Simulation summary

tungsten oxytrichloride (#5) by r2SCAN+U+rVV10 -> calculated band gap 1.2 eV
MgCuAcS₃ (#63) by HSEsol -> calculated band gap 1.8 eV
B₃O₄NH₂ (#1) by HSE06 -> calculated band gap 8.9 eV
Na₈La₂O₁₀ (#160) by HSE06 -> calculated band gap 4.1 eV
NbPbTl₃O₅ (#8) by HSE06 -> calculated band gap 2.2 eV
AlLaCaO₄ (#107) by HSE06 -> calculated band gap 4.5 eV
CaY2ThTe6 (Fdd2) by HSE06 -> calculated band gap 1.5 eV
RbBr₇ (#166) by DD-r2SCANH with spin-orbit coupling -> calculated band gap 2.4 eV
CaB₂C (#166) by r2SCAN -> calculated band gap 0.0 eV
NaB₂CO₅ (#1) by HSE06 -> calculated band gap 5.5 eV
In₂Ba₃S₅Cl₂ (#139) by HSE06 -> calculated band gap 0.2 eV
ZnNi₂ZrSb₂ (#160) by r2SCAN -> calculated band gap 0.0 eV
orthorhombic MnP (Pnma) by PBE -> calculated band gap 0.0 eV; vs experiment: band gap 0 eV (a metal, no gap)
BaP₇ (#2) by HSE06 -> calculated band gap 1.9 eV
ZrTeS (#156) by HSE06 -> calculated band gap 0.3 eV
eitelite Na₂MgC₂O₆ by r2SCAN+rVV10 -> calculated band gap 5.3 eV
LiAl(SO4)2 (P-4) by an optimally tuned hybrid -> calculated band gap 10.9 eV
CrCo₃KS₅ (#160) by r2SCAN -> calculated band gap 0.4 eV
AgBaP₇ (#4) by HSE06 -> calculated band gap 2.2 eV
BiK₆H₂I (#225) by DD-RSH-CAM with spin-orbit coupling -> calculated band gap 2.2 eV
NaHSO4·H2O (Cc), start: r²SCAN by GW (G0W0 from r2SCAN) -> calculated band gap 9.7 eV
thallium(I) selenide (#164) by HSE06 -> calculated band gap 0.1 eV
Y6OsI10 (P-1) by HSE06 -> calculated band gap 0.7 eV
Nb₂KSe₄ (#58) by r2SCAN+rVV10 -> calculated band gap 0.0 eV